Simulation summary

compound, symmetry, system, functional, remark, result, experiment
intermetallic LaNiAl2, Cmmm, -, vdW-DF-cx, doubtful: it includes the strain energy of another functional's geometry, formation energy from the elements -0.53 eV atom⁻¹, -
MgCd2Zn3O6, Cm, -1.5% uniaxial strain along [001], DFT (r2SCAN), -, calculated band-gap energy 0.94 eV, -
ZnIn2Se4 (zinc indium selenide), Aem2, -, PBE+D3, doubtful: it includes the strain energy of another functional's geometry, relative energy vs. I-4 ordering 13.48 meV atom⁻¹, -
WSi2 (tungsten silicide), P6_422, on the lattice of CrSi2, hybrid DFT (HSE06), -, calculated lowest direct bandgap 1.309 eV, -
CN4Zr5, R-3m, -, PET-MAD-S 1.6 (machine-learned potential), -, mean atomic volume 12.4 Å^3/atom, -
Ti2NbCo2Al3, Pmm2, -2.4% uniaxial strain along [100], DFT (PBE), -, distance from Nb to its farthest first-shell neighbor 2.844 Å; mean transverse strain ε_trans 0.942 %, -
AsBi4IO4, C2/m, "+2.25% uniaxial strain along [100], other dimensions held", SevenNet-l3i5 (machine-learned potential), -, strain energy 2.242 meV atom⁻¹; applied uniaxial stress (σ > 0 for tension) 1.470 GPa, -
WMoS2Se2, Pm, -, optB88-vdW, -, calculated lowest direct bandgap 1.470 eV, "WMoS2Se2 (alloy, P63/mmc): optical gap 1.74 eV (nanostructure, UV-Vis absorbance)"
InGaAlN3, P3m1, -, PET-OMat-S (machine-learned potential), -, formation energy from the elements -0.56 eV atom⁻¹, -
ordered PbS0.5Se0.5, P4/nmm, +1.5% shear strain between [100] and [001], hybrid DFT (HSE06), -, calculated band-gap energy 0.81 eV, "unstrained PbS0.5Se0.5 (alloy, Fm-3m): band gap 0.33 eV (300 K)"
Ge2N2O, Cmc21, -2.4% biaxial strain in the (100) plane, HSE06@PBE, -, calculated lowest direct bandgap 4.318 eV, -
hexagonal Na3Sb, -, +1% uniaxial strain along [1-100], DFT (PBEsol), -, calculated lowest direct bandgap 0.411 eV, "Na3Sb (hexagonal, Na3As type, P63/mmc): band gap 1.1 eV (n-type)"